crystal  symmetry  system  method  remark  theoretical electronic band gap [eV]  lab value
zircon-type LuO₄V  -  at the r²SCAN equilibrium geometry  HLE17  -  3.08  band gap 3.8 eV (single crystal)
rock-salt MnO  Fm-3m  -  DFT-r2SCAN  -  1.68  band gap 4.13 eV (powder, UV-vis spectroscopy)
orthorhombic perovskite HfO₃Sr  Pnma  -  HSEsol  -  5.81  HfO3Sr (Pnma): band gap 6.1 eV (film, spectroscopic ellipsometry)
AsZn  Pbca  at the r²SCAN equilibrium geometry  B3LYP  -  1.26  band gap 0.9 eV (diffuse reflectance)
α-Al₂O₃  -  at the r²SCAN equilibrium geometry  QSGW with the vertex  -  10.28  band gap 9.0 eV
zero-dimensional perovskite Br₆Cs₄Pb  R-3c  -  r2SCAN, corrected for spin-orbit coupling  -  3.49  optical gap 3.94 eV (single crystal, 295 K, optical absorption)
cerussite (CO₃Pb)  -  -  r2SCAN0  -  5.69  band gap 4.4 eV
FeKO₂  Pbca  -  BLYP  -  1.65  -
As₂Zn  P2₁/c  at the r²SCAN equilibrium geometry  HSE06 with spin-orbit coupling  -  0.90  band gap 0.92 eV
columbite Nb₂NiO₆  -  -  revPBE  -  1.34  band gap 2.2 eV (columbite-type orthorhombic)
Ba2In2Se5  Pbca  on the r2SCAN+rVV10 structure  r2SCAN0  -  3.31  -
wurtzite-derived N₃PZn₂  -  at the r²SCAN equilibrium geometry  G0W0@r2SCAN  -  4.43  band gap 3.8 eV (powder, 295 K, diffuse reflectance)
SnGeS3  P21/c  on the r2SCAN+rVV10 structure  HSE06 with spin-orbit coupling  -  2.16  band gap 2.23 eV
As₂Mn₂Zn  P-3m1  at the r²SCAN equilibrium geometry  G0W0@r2SCAN  -  0.87  -
CrSb₂  Pnnm  at the r²SCAN equilibrium geometry  HLE17  -  0.00  band gap 0.07 eV (marcasite)
Ba₄Ga₅LiSe₁₂  P-42₁c  r2SCAN+rVV10 optimized structure  DD-RSH-CAM with spin-orbit coupling  -  3.39  -
perovskite O₃ScTb  -  at the r²SCAN equilibrium geometry  r2SCAN0  4f levels left out  7.50  O3ScTb (Pnma): band gap 5.61 eV (film, ellipsometry)
BiO₈Se₂V  P2₁/c  -  DFT-HSE06  it relaxed far from the starting structure  3.89  -
CaMn2O4  Pbcm  -  HSEsol  -  3.76  -
alpha-GeSe  Pnma  on the r2SCAN+rVV10 structure  evGW0  -  1.57  band gap 1.0 eV (single crystal, optical absorption)
1T-Se₂Ti  P-3m1  -  vdW-DF3-opt2  -  0.00  band gap 0.08 eV (1T, normal state (1x1x1), 300 K, ARPES)
defect chalcopyrite ZnGa2S4  I-4  on the r2SCAN structure  B3LYP  -  3.80  -
α-O₈P₂Sr₃  R-3m  -  AM05  -  5.62  -
LiSrAl3N4  P-1  on the r2SCAN structure  LC-ωPBE  -  9.23  band gap 4.7 eV
Ca₃LiO₆Os  R-3c  -  HSE06, corrected for spin-orbit coupling  -  2.45  -
Ag₂I₄MoO₁₄  C2/c  -  r2SCANh  -  3.06  -
1T-S₂Zr  P-3m1  -  r2SCANh  -  1.94  band gap 1.82 eV
CsYZnSe3  Cmcm  on the r2SCAN+rVV10 structure  r2SCAN with spin-orbit coupling  -  2.50  band gap 2.41 eV (orthorhombic, single crystal, (010) face)
NiS₅Ta₂  Cmcm  -  r2SCANh  -  0.57  band gap 0.27 eV (orthorhombic layered Cmcm, single crystal, infrared spectroscopy)
double perovskite Ba₂NiO₆W  -  -  optB88-vdW  -  1.62  band gap 3.2 eV (powder, UV-visible diffuse reflectance)
brannerite-type MgO₆V₂  -  -  B3LYP  it relaxed far from the starting structure  4.43  -
Cl₄W  C2/m  -  HSE06+D3  -  1.12  -